Computed values

TiGeSi (space group F222)
functional: HSE06
computed band gap Eg: 0.00 eV

SrMg2P2 (space group No. 164)
functional: r²SCAN
atomic volume: 23.2 Å³ per atom

LaCo2Si (space group R-3m)
functional: RPA@r2SCAN
heat of formation: -0.34 eV/atom

Rb2NaP (space group No. 194), +1.5% (0001) biaxial strain, out-of-plane dimension fixed
functional: LDA
min. optical phonon freq. at Γ (imag. as negative): 53.01 cm^-1

L12 Ni3Fe, +2.4% biaxial strain parallel to (001)
functional: LDA
net magnetization: 1.16 μB/atom
measured: unstrained Ni3Fe (Pm-3m): saturation moment per atom 1.183 μB (magnetic induction)

NaSrBi (space group No. 216)
functional: PET-MAD-S 1.6 (machine-learned potential)
Hill-averaged shear modulus GH: 13.15 GPa
isotropic Young's modulus in the Voigt–Reuss–Hill (VRH) scheme: 32.78 GPa
C11: 42.37 GPa
C12: 11.07 GPa
C44: 11.71 GPa
Poisson's ratio from the Hill-averaged bulk and shear moduli: 0.246

CdZnSn2As4 (space group No. 82), under 3 GPa pressure
functional: TASK
computed lowest direct bandgap: 0.792 eV

SrCa2As2 (space group No. 164), +2.4% (0001) biaxial strain, out-of-plane dimension fixed
functional: PBEsol+D3(BJ)
direction-averaged optical dielectric constant: 7.518
isotropically averaged refractive index n(λ → ∞): 2.742
optical birefringence (extraordinary minus ordinary): 0.118

RbH (space group No. 194)
functional: AFQMC
cohesive energy per atom: 1.803 eV/atom
measured: RbH (Fm-3m): cohesive energy 1.82 eV per atom

1T-HfSe2 (space group No. 164)
functional: r2SCAN+rVV10
atomic volume: 25.2 Å³ per atom

A15 Nb
functional: TM
atomic volume: 18.3 Å³ per atom
measured: Nb (Im-3m): volume 18.56 Å³/atom (diffraction)

LiGaSe2 (space group No. 115)
functional: BEEF-vdW
remark: without LO-TO splitting
top zone-centre optical mode: 273 cm^-1